DFT results

| Compound | Symmetry | Case | Method | Remark | Result | observed |
|---|---|---|---|---|---|---|
| Sr2HfS4 | Pbam | - | PET-OMat-S (machine-learned potential) | - | shear modulus (Hill average) 26.46 GPa; Young's modulus (Hill average) 67.89 GPa; Poisson's ratio (Hill average) 0.283; longitudinal speed of sound in a polycrystal 4.390 km/s; transverse speed of sound in a polycrystal 2.417 km/s; elastic Debye temperature 273.4 K | - |
| SnGa2Al2As2Se | C2, #5 | - | DFT-PBEsol | - | bulk modulus 58 GPa | - |
| RhLaLiSb | F-43m, #216 | - | DFT-PBEsol | - | lowest optical phonon at the zone centre (negative if imaginary) 99.46 cm⁻¹; mean lattice thermal conductivity at 300 K 1.737 W/(m K); mean lattice thermal conductivity at 300 K with a single isotope of each element 1.747 W/(m K); birefringence (extraordinary less ordinary index) 0.000 | - |
| ZnCdMgTe3 | P1, #1 | - | MACE-MPA-0+D3(BJ) (machine-learned potential) | without LO-TO splitting | top optical phonon 253 cm⁻¹ | - |
| Al2InGa2As5 | Cm | -1.2% biaxial strain in the (010) plane | PET-OMAD-S+D3(BJ) (machine-learned potential) | - | energy relative to the unstrained cell 2.822 meV/atom; mean in-plane stress, positive in tension -1.635 GPa | - |
| SnGaZn2Zr2 | P-6m2, #187 | - | optPBE-vdW | - | volume 19 Å³ per atom | - |
| InHgBr | F-43m, #216 | - | SevenNet-l3i5 (machine-learned potential) | without LO-TO splitting | top optical phonon 27 cm⁻¹ | - |
| tetragonal rutile SnO2 | - | external pressure of 10 GPa | PET-OMat-S (machine-learned potential) | - | mean lattice thermal conductivity at 300 K 36.60 W/(m K); lattice thermal conductivity across the c axis at 300 K 31.41 W/(m K); lattice thermal conductivity along the c axis at 300 K 46.97 W/(m K); mean lattice thermal conductivity at 300 K with a single isotope of each element 38.48 W/(m K) | SnO2 (P42/mnm) at ambient pressure: thermal conductivity = 0.29 W/(cm K), thermal conductivity = 98 W/(m K) (along c, 300 K); SnO2 (rutile, P42/mnm) at ambient pressure: thermal conductivity = 55 W/(m K) (in the basal plane) |